DFT results

Q: What does vdW-DF-cx give for CoPd2Ni3 [Amm2] (-3.6% biaxial strain in the (001) plane)?
A: The magnetic moment per atom is 0.7 μB/atom.

Q: What does revPBE give for ordered Cd0.5Zn0.5O [P4/mmm] (remark: doubtful: it includes the strain energy of another functional's geometry)?
A: The formation energy is -0.9 eV/atom.

Task: estimate the PBE+D3(BJ) result for 3R-tantalum disulfide.
Answer: formation energy -1.2 eV/atom
In experiments on TaS2 (phase not stated), the formation enthalpy is -84.6 kcal/mol (298 K).

Task: estimate the PBEsol result for MnNi4Co5 [P3m1] (-1.5% uniaxial strain along [1-100]).
Answer: electronic DOS in a window of about ±0.2 eV centered on the Fermi energy 1.236 states/eV per atom, spin polarization near the Fermi level -44.66 %, largest on-site spin moment 1.701 μB, elastic strain energy 2.231 meV/atom and axial stress under uniaxial loading (tensile positive) -4.802 GPa

Task: estimate the r2SCAN+D3(BJ) result for Ga4Te3Se [P-6m2].
Answer: directionally averaged hole effective mass (harmonic mean) 0.186 m₀ and relative energy E_rel (reference: P3m1 ordering) -0.044 meV/atom

Task: estimate the PBEsol result for copper cadmium tin sulfide [I-42m] (on the lattice of Cu2CdSnSe4).
Answer: avg. NN distance rNN 2.460 Å and S-site bond length averaged over the 4 nearest neighbours 2.506 Å

Q: What does PBEsol give for MnFeCo3Ni3 [P4mm] (remark: doubtful: it includes the strain energy of another functional's geometry)?
A: The formation energy is 0.0 eV/atom.

Q: What does PBE0@PBE give for ordered Mg0.5Zn0.5WO4 [P2] (+2% biaxial strain in the (001) plane)?
A: The calculated bandgap energy is 5.5 eV.

Q: What does PBE give for SrSc2SnO6 [R32]?
A: The volume is 13 Å³/atom.

Task: estimate the RPBE+SOC result for a sheet of Hf3ZrSe8 (+2.25% biaxial strain in its plane).
Answer: electron affinity 4.9 eV

Q: What does PET-MAD-S 1.6 (machine-learned potential) give for InGa2Sb3 [Imm2] (+2% biaxial strain in the (001) plane)?
A: The elastic strain energy is 5.157 meV/atom and the half-trace of the in-plane stress tensor (compression negative) is 1.321 GPa.

Q: What does mBJ give for Li2Cr3TeO8 [R-3m] (+2.25% biaxial strain in the (10-10) plane, other dimensions held)?
A: The largest on-site spin moment is 2.699 μB.

Q: What does PBE give for CuAu-ordered In0.5Ga0.5P [P-4m2] (-1.5% biaxial strain in the (001) plane)?
A: The elastic strain energy is 3.738 meV/atom and the half-trace of the in-plane stress tensor (compression negative) is -1.660 GPa.

Q: What does PBEsol give for zinc-blende indium bismuthide (+2% biaxial strain in the (110) plane)?
A: The half-trace of the in-plane stress tensor (compression negative) is 1.124 GPa.

Q: What does LDA give for silver indium selenide [I41/amd]?
A: The electronic DOS in a window of about ±0.2 eV centered on the Fermi energy is 0.261 states/eV per atom and the total energy with respect to the I-42d structure is 2.54 meV/atom.

Task: estimate the PBE+D3(BJ) result for ZrPtS4 [P2/m].
Answer: directionally averaged hole effective mass (harmonic mean) 0.517 m₀

Q: What does PW91 give for Au2GeO2 [C2/c]?
A: The calculated lowest direct band-gap energy E_dir is 0.945 eV.

Q: What does PBEsol give for hexagonal tungsten carbide [P-6m2]?
A: The electronic DOS in a window of about ±0.2 eV centered on the Fermi energy is 0.146 states/eV per atom, the modulus of rigidity (Hill average) is 296.5 GPa, the VRH Young's modulus is 716.4 GPa, the elastic constant C11 is 736.9 GPa, the elastic constant C12 is 243.5 GPa and the elastic constant C13 is 188.4 GPa.
As measured, it has a shear modulus of 280 GPa, a Young's modulus of 710 GPa, a C11 of 720 GPa (single crystal, ultrasonic pulse-echo), a C12 of 254 GPa (single crystal) and a C13 of 267 GPa (single crystal).

Q: What does PBEsol give for InAlSb2 [P-4m2] (+2.4% uniaxial strain along [001])?
A: The me* is 0.04 m₀.

Task: estimate the PBE result for rock-salt potassium hydride.
Answer: D_calc 1.442 g/cm^3, avg. NN distance rNN 2.847 Å, lattice parameter a 5.695 Å and K-site bond length averaged over the 6 nearest neighbours 2.847 Å
Measurements on KH (Fm-3m) find a density of 1470 kg/m³ (298 K) and a = 5.71 Å (powder, 300 K).

Q: What does PBE+D3(BJ) give for Hf3ZrS5Se3 [Pm]?
A: The volume is 23 Å³/atom.

Task: estimate the PBEsol result for BaYbMg4Bi4 [C2/m].
Answer: me* 0.03 m₀

Q: What does LDA give for MgZn5Se6 [P3m1] (+0.8% biaxial strain in the (10-10) plane)?
A: The volume is 22 Å³/atom.

Q: What does r2SCAN give for SrCuSb [P63/mmc] (+1% uniaxial strain along [0001])?
A: The mean lateral strain ε_lat is -0.164 %.